First-principles data

Crystal  Space group  System  Theory  Result  experimental value
TlBiF8  P21  -  HSE06 hybrid DFT  calculated least direct gap 3.32 eV  -
Ca3SiO  Pm-3m  -  GGA-PBE  calculated band gap 0.0 eV  Ca3SiO (Pnma): band gap = 0.87 eV (powder, diffuse reflectance)
NaMoO2(PO4)  Fddd  -  r2SCAN meta-GGA  formation energy -2.3 eV per atom  -
AcCuSi3  I4mm  (100) surface  r2SCAN meta-GGA  surface energy 0.8 J/m²  -
marcasite-type RuP2  Pnnm  (010) surface  r²SCAN+rVV10  surface energy 2.0 J/m²  -
(110) 3C-SiC surface  -  -  r²SCAN+rVV10  semilocal ionisation energy 6.24 eV; semilocal electron affinity 4.56 eV  SiC (cubic, F-43m): ionisation energy = 7 eV (photoemission threshold), electron affinity = 4 eV (300 K, electron photoemission)
CN/Ge2/methyl sheet strained by −2.5% and charged with 1.2×10¹³ electrons/cm²  -  -  Quantum ESPRESSO (PBE, charged gate)  gate voltage -1.87 V; capacitance-equivalent thickness 1.92 nm  -
Na2PdAs2  Cmcm  -  r²SCAN+rVV10  density 4.50 g/cm³; energy above competing phases 32 meV/atom; cohesive energy 3.07 eV/atom  -
AlGaAs2 (1 µm, 1e15 cm⁻³ doping)  -  -  VASP (mBJ)  breakdown voltage 41.8 V; electrons' ionisation threshold 3.13 eV; electrons' drift velocity at breakdown 0.521 10⁷ cm/s; field at which holes ionise 10⁴ times per cm 0.456 MV/cm  -
ZrNBr  R-3m  (0001) surface  HSE06, with the vacuum from r²SCAN+rVV10  ionisation energy by HSE06 6.65 eV; electron affinity by HSE06 at the most stable face 4.32 eV  -
RbAl(HPO3)2  P-3m1  -  DD-r²SCANH with spin-orbit coupling  excess of the least direct gap over the band gap by DD-r2SCANH 0.00 eV  -
Ra3La4O9  R3  -  r2SCAN meta-GGA  formation energy -3.2 eV per atom  -
Ca2PBr  I41/amd  ion: Ca, by: vacancy  the learned potential PET-MAD (on structures that it relaxed and DFT didn't)  migration barrier for Ca by vacancies, by a learned potential 0.77 eV; migration barrier for Ca by vacancies in all three directions, by a learned potential 1.65 eV  -
NaBaAl4O6N  Pna21  -  GGA-PBEsol  net magnetic moment 0.0 μB per atom  -
CeNi4In  F-43m  -  r2SCAN meta-GGA  volume 15 Å³ per atom  -
(01-12) YGaF6 surface  R-3  against: GaAs  HSE06, with the vacuum from r²SCAN+rVV10  ionisation energy by HSE06 10.69 eV; electron affinity by HSE06 1.39 eV  -